HSE06 run on monoclinic OsAsS (P2₁/c, #14), in the unit cell of FeAsS finished: computed energy band gap = 1.9 eV
HSE06@PBE run on cubic Li₈S₃O (Pm3̄m, #221) finished: computed energy band gap = 4.1 eV
PBE+D3(BJ) run on tetragonal In₂GaP₂As (I4̄m2, #119) finished: computed energy band gap = 0.3 eV
vdW-DF2 run on V2CN (P-6m2) finished: computed energy band gap = 0.0 eV
PBE+D3 run on cubic SrCl₂, under uniaxial strain of -3% in the [111] direction finished: computed energy band gap = 5.3 eV [experiment: unstrained SrCl2 (Fm-3m): band gap = 7.5 eV]
GW (G0W0@PBE) run on tetragonal InAl₂P₂Sb (I4̄m2, #119) finished: computed energy band gap = 1.6 eV
r2SCAN run on cubic HfPd₂Li (Fm3̄m, #225) finished: computed energy band gap = 0.0 eV
vdW-DF-cx run on MgO (Fm-3m), -1% biaxial strain in the (001) plane finished: computed energy band gap = 4.6 eV [experiment: unstrained MgO (rocksalt, Fm-3m): band gap = 7.77 eV (300 K)]
PBE0@PBE run on GaAlN2 (R3m), +1.6% biaxial strain in the (0001) plane finished: computed energy band gap = 4.5 eV
PBE run on brucite MgH₂O₂ (P3̄m1, #164) finished: computed energy band gap = 4.7 eV
GW (G0W0@PBE) run on BN (P-6m2), at 1.5 GPa finished: computed energy band gap = 5.9 eV [experiment: BN (P-6m2) at ambient pressure: optical gap = 6.04 eV (deep-UV cryogenic micro-photoluminescence of the exciton)]
HSE06@PBE run on AlBN2 (P-4m2), +4.5% shear strain between [001] and [100] finished: computed energy band gap = 3.9 eV
WC run on antifluorite Mg₂Si finished: computed energy band gap = 0.3 eV [experiment: band gap = 0.77 eV (cubic)]
PBE run on rhombohedral InAlN₂ (R3̄m, #166), (0001) biaxial strain, ε = +2% finished: computed energy band gap = 1.3 eV [experiment: Al0.5In0.5N (alloy, wurtzite, P63mc): optical gap = 2.56 eV (film, sputtered on sapphire, degenerate n-type 10^20-10^21 cm-3, Burstein-Moss shifted)]
GW (G0W0@PBE) run on trigonal MgZnSSe (P3m1, #156) finished: computed energy band gap = 3.1 eV
HSE06@PBE run on InGaN2 (P-4m2), +2% biaxial strain in the (110) plane finished: computed energy band gap = 1.1 eV [experiment: In0.5Ga0.5N (alloy, wurtzite, P63mc): band gap = 1.75 eV (film, 295 K, optical absorption)]